PNSe in I212121 by PBEsol -> εs 10
Ba4TeSe3 in R-3m by r2SCAN+D4 -> εs 12
Lu2NbPO8 in P-42m by r²SCAN -> εs 16
Zn3CdAl2P2N8 in P1 by PBEsol -> εs 10
BeAl2SiN4 in I-42m by r²SCAN -> εs 9
LuBrI2 in P21/m by PBEsol -> εs 7
Ca4N2HI in R-3m by r²SCAN -> εs 15
Fr2K2OBr2 in I4/mmm by r²SCAN -> εs 7
Ag3VS2Te2 in Cmm2 by PBEsol (remark: doubtful) -> εs 9
Rb3NbSe3Te in R3m by r2SCAN+D3(BJ) -> εs 8
Cs2CaCd2S4 in C2/m by r²SCAN -> εs 11
Cd3ZnTeS3 in Pmm2 by PBEsol (remark: doubtful) -> εs 11
powellite (CaMoO4), +1% biaxial strain in the (110) plane by PBEsol -> εs 12 [lab value: unstrained CaMoO4 (scheelite, tetragonal, I41/a): static permittivity = 10.79 (ceramic, microwave dielectric measurement)]
Na2TiF6 in P-31m by r2SCAN+D3(BJ)-ATM -> εs 6
Mg3ZnSe4 in I-42m by r²SCAN -> εs 7
ZnGeO3 in P-1 by r2SCAN+D3(BJ) -> εs 7